Computed values

With evGW@r²SCAN, we obtain for 2H-tungsten diselenide (P6_3/mmc, no. 194) (under biaxial strain of +4.5% in the (0001) plane) a calculated min. direct gap of 1.540 eV. In experiments on WSe2 (P63/mmc), the smallest direct gap is 1.69 eV (as the energy of the A exciton, extrapolated to 0 K, by reflectance contrast spectroscopy, on a flake 20 nm thick).

Calculations on MgSe2Te3Zn4 (R3m, no. 160) with r2SCAN meta-GGA yield a m_h* (harmonic average over directions) of 0.302 m_e.

With mBEEF, we obtain for Hg2Ge2P3As (C2) a formation enthalpy of 0.01 eV/atom.

Calculations on the cesium rubidium calcium hydride CsRbCaH4 (I4mm, no. 107) with PET-OMAD-S+D3(BJ) (machine-learned potential) yield an elastic stiffness c44 of 12.27 GPa, a ν_VRH of 0.198, a v_L (polycrystal) of 3.627 km s⁻¹, an isotropic aggregate V_S of 2.226 km s⁻¹ and a Θ_D (elastic) of 268.7 K.